| Formula | Symmetry | System | Functional | Remark | Result | experiment |
|---|---|---|---|---|---|---|
| MgO | Fm-3m | (110) surface, 7.4 Å film | RPBE+D3 | - | calculated band gap 2.0 eV | bulk MgO (rock-salt, Fm-3m): band gap 7.8 eV (approximate) |
| Zr3N4 | Fd-3m | Al substituting for Zr (4-fold site), 16.7% Al | DFT (PBE) | doubtful | calculated max. energy gap near E_F 0.935 eV | undoped Zr3N4 (cubic (c-Zr3N4), I-43d): band gap 1.6 eV |
| rubidium copper oxide RbCuO | I4/mmm | manganese substitutional on copper, 1-in-12 replacement | DFT (PBEsol) | - | substitutional energy 0.2 eV | - |
| B3Al2As5 | C2 | - | DFT (PBE) | - | lattice constant a 11.40 Å; lattice parameter b 5.210 Å; cell parameter along the c axis 8.101 Å; angle between the a and c axes of the conventional cell 133.7 deg | - |
| SnZrS2Se2 | Pm | ultrathin sheet, 2 monolayers | rev-vdW-DF2 | doubtful | work function φ 6.1 eV | - |
| intermetallic NiFe (100) surface | C2/m | 4.1 Å slab | DFT (PBE) | - | net spin moment 1.8 μ_B/atom | - |
| ordered InSe0.75S0.25 | Pmn2_1 | ultrathin sheet, 1-layer | PBE+D3(BJ) | - | heat of formation -0.4 eV/atom | - |
| MgY2C2 | P-6m2 | (11-20) surface, 7.5 Å film | DFT-LDA | - | EA 3.0 eV | - |
| GaAl5 | C2/m | (100) surface, 12.1 Å film | DFT (PBE) | - | calculated band gap 0.0 eV | - |
| sodium lithium rhodium oxide Na2LiRh3O6 | C2/m | - | DFT (PBEsol) | - | highest Γ-point phonon frequency of the simulation cell 557.2 cm⁻¹; NaRhO2–LiRhO2 mixing energy (R-3m endmembers as reference) 14.31 meV/atom | - |
| zirconium platinum silicide ZrPtSi | Pnma | - | DFT (PBEsol) | - | lattice constant a 6.578 Å; lattice parameter b 3.891 Å; cell parameter along the c axis 7.534 Å | a = 6.597, b = 3.902, c = 7.54 Å (powder XRD, on the paper's own axes) |
| rock-salt sodium fluoride (001) surface | Fm-3m | 4.5 Å slab | DFT-LDA | - | EA 1.3 eV | - |